## rocksalt titanium(III) nitride, +0.5% uniaxial strain along [111]
GGA-PBE results
lattice constant a: 4.253 Å
crystallographic density D_x: 5.343 g cm⁻³
nearest-neighbor distance averaged over all atoms: 2.126 Å
shortest Ti–neighbor distance in the first coordination shell: 2.126 Å
d_max from Ti to its first coordination shell: 2.126 Å
mean ε_trans: -0.129 %
expt.: unstrained TiN (Fm-3m): a = 4.23 Å; unstrained TiN (osbornite (halite group), Fm-3m): density = 5.25 g/cm³

## CN3Ti8 [P2/m, monoclinic]
PET-MAD-S 1.6 (machine-learned potential) results
Voigt–Reuss–Hill shear modulus: 120.5 GPa
VRH Young's modulus: 300.0 GPa
ν_VRH: 0.245
polycrystalline longitudinal sound velocity: 8.582 km/s
v_t (polycrystal): 4.990 km/s
Θ_D (elastic): 710.4 K

## NbS2 (niobium(IV) sulfide), atomically thin sheet, -1.5% biaxial strain in its plane
GGA-PBEsol results
calculated electronic band gap: 0.0 eV

## ordered InTe0.5S0.5 [R-3m, rhombohedral]
LDA results
density of states N(E) averaged over approximately E_F ± 0.2 eV: 0.467 states/eV per atom
avg. Fermi velocity v_F: 7.616 10⁵ m/s

## GePt6Si2 [P31m, trigonal], at 8 GPa
GGA-PBE results
density of states N(E) averaged over approximately E_F ± 0.2 eV: 0.176 states/eV per atom

## Hg5SeTe4 [Cm]
RPBE results
volume per atom: 37 Å^3/atom

## rutile niobium(IV) oxide, at 4 GPa
GGA-PBEsol results
volume per atom: 11 Å^3/atom
expt.: NbO2 (I41/a) at ambient pressure: volume = 11.69 Å³/atom (diffraction)

## rhombohedral potassium metaniobate, at 2 GPa
GGA-PBEsol results
C33: 258.1 GPa
C44: 39.41 GPa
ν_VRH: 0.344
polycrystalline longitudinal sound velocity: 6.817 km/s
v_t (polycrystal): 3.328 km/s
Θ_D (elastic): 477.6 K

## CrNbO6SnSr [F-43m, cubic]
r²SCANh results
remark: not the ground state
maximum atom-resolved spin moment: 2.802 μ_B

## LaB2 [P6/mmm], +3% biaxial strain in the (11-20) plane, other dimensions held
GGA-PBEsol results
lowest zone-center optical phonon frequency (negative if imaginary): 248.4 cm⁻¹

## AgGaTe2 [P-42_1m, tetragonal]
GGA-PBE results
density of states N(E) averaged over approximately E_F ± 0.2 eV: 0.391 states/eV per atom

## HgMgSe4Zn2 [Pmm2, orthorhombic], -1% biaxial strain in the (001) plane
GGA-PBE results
volume per atom: 26 Å^3/atom

## AlAs2Ga2P [P3m1, trigonal], -1% biaxial strain in the (0001) plane
GGA-PBE results
remark: doubtful
static k value: 13

## Hf2O8TiZr [Pmm2, orthorhombic], -1% biaxial strain in the (001) plane
GGA-PBE results
hole effective mass (harmonic mean over directions): 2.946 m0
energy relative to the unstrained structure: 1.332 meV per atom
average in-plane stress (tensile positive): -1.006 GPa

## ordered Cd0.5Hg0.5Te [P3m1, trigonal], +1.5% biaxial strain in the (0001) plane
HSE results
calculated smallest valence-to-conduction band gap at the same k-point: 0.290 eV

## Ge4HfO8Sn [P2/m, monoclinic]
r²SCAN results
volume per atom: 14 Å^3/atom

## cinnabar-type mercury(II) selenide [P3_221, trigonal], +2.25% biaxial strain in the (0001) plane, other dimensions held
LAK results
calculated electronic band gap: 1.2 eV
expt.: unstrained HgSe (F-43m): band gap = 0.0 eV (zero-gap material)

## HgB2ZrO6 [R-3]
GGA-PBE results
hole effective mass (harmonic mean over directions): 1.099 m0

## ordered In0.5Ga0.5N [Cm, monoclinic], +3.6% shear strain between [100] and [010]
MACE-MPA-0 (machine-learned potential) results
energy relative to the unstrained structure: 3.119 meV per atom
shear stress σ_s: 2.033 GPa

## trigonal elemental selenium, -2% biaxial strain in the (11-20) plane
PBE+D3(BJ) results
remark: doubtful
static k value: 27
expt.: unstrained Se (hexagonal (grey, metallic), P3121): static permittivity = 8.5 (at 3.3 cm wavelength)

## ordered In0.4Ga0.6As [Imm2, orthorhombic], -2.4% biaxial strain in the (001) plane
GGA-PBE results
energy relative to the unstrained structure: 8.898 meV per atom
average in-plane stress (tensile positive): -2.306 GPa

## AuMnS2 [R-3m]
LDA results
volume per atom: 16 Å^3/atom

## SnO (tin(II) oxide) [Pmn2_1, orthorhombic], -1.2% biaxial strain in the (010) plane
rVV10 results
d_max from O to its first coordination shell: 2.186 Å
perpendicular strain ε_⊥ along the (010) normal: 0.602 %

## BaO6PbSn2 [P4/mmm, tetragonal]
WC results
volume per atom: 14 Å^3/atom

## ordered MoS0.5Se1.5 [P3m1, trigonal], +1.5% biaxial strain in the (0001) plane
PBE+D3(BJ) results
perpendicular strain ε_⊥ along the (0001) normal: -0.585 %

## HfS8Sn2Zr [C2/m, monoclinic], +1% uniaxial strain along [010], other dimensions held
GGA-PBE results
remark: doubtful: the gap is so narrow that the bands may be inverted
hole effective mass (harmonic mean over directions): 0.363 m0

## HgPbTe3Zn [Imm2, orthorhombic]
PET-OMat-S (machine-learned potential) results
ΔE_f: -0.2 eV atom⁻¹

## α-vanadia, +3% biaxial strain in the (100) plane
r²SCAN results
hole effective mass (harmonic mean over directions): 3.367 m0
energy relative to the unstrained structure: 7.150 meV per atom
average in-plane stress (tensile positive): 3.028 GPa

## rocksalt scandium monosulphide [Fm-3m, cubic], +2% biaxial strain in the (001) plane, other dimensions held
r²SCAN results
remark: without LO-TO splitting
highest Γ-point phonon frequency: 318 cm⁻¹

## Au3CuSn4 [P2/m, monoclinic]
PBE+D3 results
density of states N(E) averaged over approximately E_F ± 0.2 eV: 0.340 states/eV per atom

## CuAl2O2S2 [Imma]
SevenNet-l3i5 (machine-learned potential) results
lowest zone-center optical phonon frequency (negative if imaginary): 22.61 cm⁻¹

## Au8S3Se4Te [P3m1, trigonal]
PBE+D3(BJ) results
calculated electronic band gap: 0.0 eV